Within HISS+SOC, IrBa₂O₄ [I4/mmm, no. 139] (biaxially strained by +1% in the (001) plane) is found to have a volume of 15.3 Å³/atom.
antiperovskite Sc3InN [Pm-3m] (at 3 GPa) was studied in LAK, where its volume equals 17.9 Å³/atom. Measurements on Sc3InN (Pm-3m) at ambient pressure find a volume of 17.60 Å³/atom (diffraction).
Mg₂Cd₃S₄Se [Imm2, no. 44] was studied in DFT-r2SCAN, where its volume equals 19.9 Å³/atom.
GaFe₃N [Cmcm, no. 63] was studied in HSE12s (remark: doubtful: it relaxed to a cell whose proportions differ from the given one's by over 8%), where its volume equals 13.1 Å³/atom.
Within DFT-r2SCAN, Co₅Ti₄Mg [P4/mmm, no. 123] (remark: doubtful) is found to have a volume of 13.5 Å³/atom.
Within DFT-r2SCAN, Sn₂Cd₃SeTe₄ [R3m, no. 160] is found to have a volume of 28.6 Å³/atom.
Within DFT-PBEsol, Y₃Ge₇ [Cmmm, no. 65] (biaxially strained by +2.4% in the (001) plane) is found to have a volume of 20.4 Å³/atom.
Within PET-MAD-S 1.6 (machine-learned potential), BiNa₂Rb [Pmmn, no. 59] (remark: doubtful: it relaxed to a cell whose proportions differ from the given one's by over 8%) is found to have a volume of 37.6 Å³/atom.
Within r2SCAN+D3(BJ), N [Cmcm, no. 63] is found to have a volume of 19.4 Å³/atom.
Al₂In₂ScN₅ [R3m, no. 160] was studied in DFT-HSE06, where its volume equals 13.2 Å³/atom.
Fe₄V₃ [I4/mmm, no. 139] (biaxially strained by -1% in the (001) plane) was studied in PET-OMat-S (machine-learned potential), where its volume equals 12.0 Å³/atom.
Pb2ZnWO6 [I4/m] (at 12 GPa) was studied in DFT-HSE06, where its volume equals 12.0 Å³/atom.
BeTiIrAl [F-43m] was studied in DFT-HSE06, where its volume equals 13.1 Å³/atom.
Sn₄Ag₂Au [C2/m, no. 12] was studied in DFT-HSE06, where its volume equals 23.5 Å³/atom.
Within DFT-r2SCAN, WV₂O₈ [P1, no. 1] (P1 ordering, 30% unlike pairs) is found to have a volume of 12.7 Å³/atom.
MgCaPH [R3̄m, no. 166] was studied in PET-MAD-S 1.6 (machine-learned potential), where its volume equals 18.6 Å³/atom.
Within SevenNet-0 (machine-learned potential), ZrSiO₄ [Pmmm, no. 47] is found to have a volume of 10.8 Å³/atom. As measured, ZrSiO4 (I41/amd) has a volume of 10.94 Å³/atom (diffraction).
Within DFT-r2SCAN, ZnCdBe₂Se₄ [I4̄2m, no. 121] is found to have a volume of 21.2 Å³/atom.
Within r2SCAN+D4, B₄SbAs₃ [P4̄3m, no. 215] is found to have a volume of 14.6 Å³/atom.
Within PET-OMat-S (machine-learned potential), PdAu6 [R-3m] is found to have a volume of 17.6 Å³/atom.
Within DFT-r2SCAN, Pt₂ScGe [Cmcm, no. 63] is found to have a volume of 16.6 Å³/atom.
Al₂MgGeO₆ [P3̄m1, no. 164] was studied in HSE06+D3, where its volume equals 10.5 Å³/atom.
Within DFT (LDA), Ga₃Co₄Cr [P4/mmm, no. 123] (at 16 gigapascals) is found to have a volume of 10.4 Å³/atom.
Within PET-MAD-S 1.6 (machine-learned potential), In₄TeS₃ [P2₁, no. 4] is found to have a volume of 27.1 Å³/atom.